Simulation summary

* Sc2PdCuAl4 (Amm2): r²SCAN ΔHf -0.7 eV/atom
* hexagonal CaCuGe (P63/mmc): GAM (remark: doubtful: it relaxed to a cell whose proportions differ from the given one's by over 8%) ΔHf -0.1 eV/atom
* Fe4AsP3Te4 (P1): LDA (remark: doubtful: it includes the strain energy of another functional's geometry) ΔHf -0.5 eV/atom
* tetragonal MgCdRh2N2 (P4/mmm): AM05 (remark: doubtful: it includes the strain energy of another functional's geometry) ΔHf 0.1 eV/atom
* orthorhombic In4AlN5 (Imm2): HSE06 (remark: doubtful: it includes the strain energy of another functional's geometry) ΔHf -0.2 eV/atom
* cubic HfPtNiAl (F-43m): HSE06 (remark: doubtful: it includes the strain energy of another functional's geometry) ΔHf -0.9 eV/atom
* rhombohedral Er2In2S (R-3m): PBEsol ΔHf -1.0 eV/atom
* Sr2AuP (R3m): r²SCAN ΔHf -1.0 eV/atom
* rhombohedral LaNi (R-3m): LDA (remark: doubtful: it includes the strain energy of another functional's geometry) ΔHf -0.2 eV/atom [measured: LaNi (CrB type, Cmcm): formation enthalpy -49.6 kJ/mol]
* monoclinic BeCuF4 (P21/c): HSE06 ΔHf -2.4 eV/atom
* trigonal Sn5Ge4Si3 (P3m1): PET-OMAD-S (machine-learned potential) ΔHf 0.1 eV/atom
* tetragonal AgInSiSe4 (I-4): r2SCAN+SOC ΔHf -0.5 eV/atom
* monoclinic CdSbO2I (P21/m): AM05 ΔHf -1.2 eV/atom
* orthorhombic SrAu2CuGe (Imm2): rVV10 ΔHf -0.4 eV/atom
* cubic YZr3N4 (Pm-3m): PET-OMAD-S (machine-learned potential) ΔHf -1.9 eV/atom
* VPt2 (Cmcm): PBEsol ΔHf -0.5 eV/atom [measured: VPt2 (Immm): formation enthalpy -111.6 kJ/mol, or -0.3856 eV/atom (direct synthesis calorimetry at 1473 K)]
* orthorhombic TaTiZn4 (Pmmm): PBEsol ΔHf -0.1 eV/atom
* orthorhombic NbRu3Al2 (Cmmm): r2SCAN+SOC ΔHf -0.7 eV/atom
* CsLiSe (P4/nmm): rSCAN ΔHf -1.3 eV/atom
* Sr2CaAl3 (P4/mmm): revTPSS ΔHf -0.1 eV/atom
* cubic IrPTe (P213): r²SCAN ΔHf -0.6 eV/atom
* orthorhombic Y2InSi (Amm2): r²SCAN ΔHf -0.7 eV/atom
* monoclinic Ag3SbTe4 (C2/m): LDA (remark: doubtful: it includes the strain energy of another functional's geometry) ΔHf 0.0 eV/atom
* tetragonal RbK2AgO2 (I4/mmm): PBEsol+D3 (remark: doubtful: it includes the strain energy of another functional's geometry) ΔHf -1.1 eV/atom
* orthorhombic Ca3Te2Se (Immm): r²SCAN ΔHf -2.0 eV/atom
* cubic InZrCu4 (F-43m): vdW-DF2 (remark: doubtful: it includes the strain energy of another functional's geometry) ΔHf 0.0 eV/atom
* ScIn2 (P6/mmm): optB88-vdW (remark: doubtful: it includes the strain energy of another functional's geometry) ΔHf -0.3 eV/atom
* orthorhombic Ti2MoAl5 (Pmmm): HSE06 ΔHf -0.4 eV/atom
* rhombohedral Co3PtGeSi3 (R3): PET-OMat-S (machine-learned potential) ΔHf -0.4 eV/atom
* trigonal Cd3Se2Te (P3m1): r²SCAN ΔHf -0.7 eV/atom
* hexagonal ZrNiSi (P-62m): mBEEF ΔHf -0.8 eV/atom
* tetragonal Ag5Cu3 (P4/mmm): r2SCAN+D4 ΔHf 0.0 eV/atom